Calculated properties

iseite (Mo3Mn2O8); BEEF-vdW; computed smallest direct gap 1.03 eV
ZnS2 [Pa-3, no. 205], geometry optimized with r2SCAN; mTASK; computed smallest direct gap 2.65 eV
In2Na2SiS6 [Cc, no. 9]; B3LYP; computed smallest direct gap 3.57 eV; vs experimental value: band gap 3.27 eV (monoclinic)
KZn4(BO3)3 [P2/c]; r²SCAN0; computed smallest direct gap 5.86 eV
CsGeI3 [R3m], on the r2SCAN+rVV10 structure; HSE06 with spin-orbit coupling; computed smallest direct gap 0.97 eV; vs experimental value: band gap 1.63 eV
Na2CdGe2S6 [Cc], on the r2SCAN structure; TASK; computed smallest direct gap 3.49 eV
K3Cr2P3S12 [P21/c]; r²SCAN+rVV10; computed smallest direct gap 2.17 eV
Os2Si3 [Pbcn, no. 60]; HSEsol; computed smallest direct gap 1.46 eV; vs experimental value: band gap 2.3 eV (orthorhombic)
monoclinic GaTe [C2/m, no. 12], r2SCAN+rVV10 optimized structure; PBE0; computed smallest direct gap 2.32 eV; vs experimental value: band gap 1.66 eV (298 K)
SnF4 [I4/mmm, no. 139]; hybrid DFT (HSE06); computed smallest direct gap 5.99 eV
MoCdTeO6 [P-421m, no. 113], r2SCAN+rVV10 optimized structure; hybrid DFT (HSE06); computed smallest direct gap 4.41 eV; vs experimental value: band gap 3.59 eV (tetragonal)
α-Bi2O5Se; HSEsol; computed smallest direct gap 4.20 eV
Sn2RbBr5 [I4/mcm, no. 140]; vdW-DF2; computed smallest direct gap 2.54 eV; vs experimental value: optical gap 3.2 eV (powder, optical spectroscopy)
B2 AuCs, geometry optimized with r2SCAN; HISS; computed smallest direct gap 1.76 eV
rutile MgF2 [P42/mnm, no. 136], geometry optimized with r2SCAN; G0W0 from PBE; computed smallest direct gap 12.12 eV; vs experimental value: band gap 12.2 eV
3R-InAgO2, geometry optimized with r2SCAN; HSE06 with spin-orbit coupling; computed smallest direct gap 2.50 eV; vs experimental value: smallest direct gap 3.0 eV (3-layer polytype, powder, diffuse reflectance)
LiH [Fm-3m, no. 225]; r²SCAN0; computed smallest direct gap 5.08 eV
W2BiSmO9 [Pnma, no. 62]; rVV10 (remark: 4f levels left out); computed smallest direct gap 2.99 eV
CdSc2S4 [Fd-3m]; DFT (r2SCAN); computed smallest direct gap 1.36 eV; vs experimental value: optical gap 2.3 eV (spinel, optical absorption)
BiCsGeS4 [P21/c, no. 14], r2SCAN+rVV10 optimized structure; HISS; computed smallest direct gap 3.08 eV
CuCdSe2O6 [P21/c, no. 14]; optB88-vdW; computed smallest direct gap 0.90 eV
defect chalcopyrite In2HgSe4, r2SCAN+rVV10 optimized structure; an optimally tuned hybrid with spin-orbit coupling; computed smallest direct gap 1.53 eV; vs experimental value: band gap 1.45 eV
Zn2CaN2 [P-3m1, no. 164], geometry optimized with r2SCAN; G0W0 from HSE06; computed smallest direct gap 2.24 eV; vs experimental value: band gap 1.92 eV (trigonal, isostructural to CaMg2N2, ceramic, 300 K, photoluminescence)
Li(H2SeO3)(HSeO3) [Pc], on the r2SCAN structure; G0W0 from r²SCAN; computed smallest direct gap 7.35 eV; vs experimental value: optical gap 4.9 eV (single crystal, 298 K, approximate value, optical absorption edge)